Calculated properties

Formula & Symmetry & Case & measured & Functional & Remark & Result \\
\hline
Cd5Li4 & I4/mmm & on the lattice of Au5Li4 & - & GAM & doubtful & density of states within about 0.2 eV of the Fermi energy 0.293 states/eV per atom \\
hexagonal SiHF3 & P6_3, No. 173 & at 8 GPa & - & TASK & doubtful & orientationally averaged effective hole mass (harmonic average) 3.786 m_e \\
Hg3Sn3Se4Te2 & C2/m & - & - & PET-OMAD-S (machine-learned potential) & - & GH 19.70 GPa; Hill Young's modulus EH 52.93 GPa; Voigt-Reuss-Hill Poisson ratio ν_VRH 0.343; isotropic aggregate VP 3.177 km/s; isotropic aggregate VS 1.552 km/s; θD^el 175.5 K \\
orthorhombic TaHf2Cr4Mo & Pmmm, No. 47 & - & - & DFT-PBEsol & - & θD^el 289.9 K \\
monoclinic Mg2HgC3N6 & C2/m, No. 12 & - & - & PET-OMAD-S (machine-learned potential) & - & volume per atom 12 Å³/atom \\
TaVMo & Imma & +3.6% shear strain between [010] and [001] & - & DFT-r2SCAN & - & density of states within about 0.2 eV of the Fermi energy 0.447 states/eV per atom; E_strain 5.261 meV/atom; shearing stress 2.953 GPa \\
tetragonal LaSmBiO2 & P4/mmm, No. 123 & - & - & MACE-MPA-0 (machine-learned potential) & without LO-TO splitting & highest optical phonon frequency at Γ 455 1/cm \\
Zr3Pt3Ge2Si & P-62m & - & - & MACE-MPA-0 (machine-learned potential) & - & bulk modulus 163 GPa \\
orthorhombic CdP2 & - & +2% biaxial strain in the (100) plane, other dimensions held & unstrained CdP2 (P43212): band gap = 2.06 eV (single crystal, 300 K) & HSE12 & - & theoretical E_gap 2.4 eV \\
Cu2SiTe3 & Imm2 & - & Cu2SiTe3 (phase not stated): density = 5.69 g/cm³ (300 K) & DFT-r2SCAN & - & a-axis lattice constant 4.230 Å; lattice constant b 12.50 Å; c lattice constant 5.906 Å; density 5.720 g/cm³; average nearest-neighbor distance 2.538 Å \\
SrCaSnO4 & Cmcm & - & - & DFT-HSE06 & - & formation energy from the elements -2.4 eV atom⁻¹ \\
hexagonal Lu3O & P6_322, No. 182 & - & - & DFT-HSE06 & - & formation energy from the elements -1.4 eV atom⁻¹ \\